First-principles data

compound & space group & functional & remark & maximum zone-center phonon frequency (no LO-TO splitting) [cm-1] & observed \\
\hline
BN & P-6m2 & r²SCAN & without LO-TO splitting & 1372 & BN (hexagonal, AA' stacking, P63/mmc): highest zone-centre phonon = 1366 cm⁻¹ (Raman spectroscopy) \\
LaPSe3 & P21/m & r2SCANh & without LO-TO splitting & 388 & - \\
MgGe$_3$Se$_4$ & R3 & B3LYP & without LO-TO splitting & 234 & - \\
LaGaN$_2$ & P2$_1$2$_1$2$_1$ & r²SCAN & without LO-TO splitting & 643 & - \\
ZnBe$_2$N$_2$ & I4/mmm & r2SCANh & without LO-TO splitting & 918 & - \\
LiGaTiO$_4$ & Imma & r2SCANh & without LO-TO splitting & 789 & - \\
Hf$_3$TeSe$_5$ & P31m & r2SCAN+D4 & without LO-TO splitting & 215 & - \\
LuMgAuS$_3$ & R3m & HSEsol & without LO-TO splitting & 412 & - \\
CuSiAsS & R3m & r2SCANh & without LO-TO splitting & 575 & - \\
TaO(AsO4) & C2 & r²SCAN & without LO-TO splitting & 981 & - \\
TiO2 & C2/m & B3LYP & without LO-TO splitting & 817 & TiO2 (rutile, P42/mnm): highest zone-centre phonon = 24.78 THz (B2g mode, Raman scattering) \\
LiNb$_3$O$_8$ & C2/c & HSE06 & without LO-TO splitting & 915 & - \\
Na$_5$(CN$_2$)$_2$(N$_3$) & I4/mmm & r²SCAN & without LO-TO splitting & 2175 & - \\
MgTi$_2$O$_5$ & Cmc2$_1$ & r²SCAN & without LO-TO splitting & 809 & MgTi2O5 (alloy, Cmcm): highest zone-centre phonon = 784.4 cm⁻¹ (Raman) \\
CdZnS$_4$ & P2$_1$/c & HSEsol & without LO-TO splitting & 528 & - \\
MgCd$_7$Te$_8$ & F-43m & r2SCAN+rVV10 & without LO-TO splitting & 251 & - \\
BaAcGaTiO6 & F-43m & r2SCANh & without LO-TO splitting & 767 & - \\
27R-SiC & - & r²SCAN & without LO-TO splitting & 963 & SiC (3-layer polytype, F-43m): highest zone-centre phonon = 795 cm⁻¹ (Raman) \\
HfZrO4 & Cmmm & PBE0 & without LO-TO splitting & 796 & - \\
LiAg2SbSeS3 & Pmn21 & r²SCAN & without LO-TO splitting & 356 & - \\
AlF3 & Fd-3m & r²SCAN & without LO-TO splitting & 649 & - \\
Zn4Si10O23F2 & C2 & r²SCAN & without LO-TO splitting & 1237 & - \\
ErBO$_3$ & P-1 & PBE0 & without LO-TO splitting & 1444 & - \\
BaTiO(BO$_3$)F & P1 & r²SCAN & without LO-TO splitting & 1248 & - \\